compound  symmetry  system  functional  volume [Å³/atom]  observed
Heusler Co2MnSi  Fm-3m  -  PBE  11  volume 11.09 Å³/atom (diffraction)
cubic NiTi2  Fm-3m  -  MACE-MPA-0 (machine-learned potential)  16  NiTi2 (Fd-3m): volume 15.11 Å³/atom (diffraction)
rhombohedral ordered Hf0.4Zr0.6O2  R-3m  at 2 GPa  MACE-MPA-0 (machine-learned potential)  11  -
rhombohedral InGaSbAs  R3m  -  PBE  30  -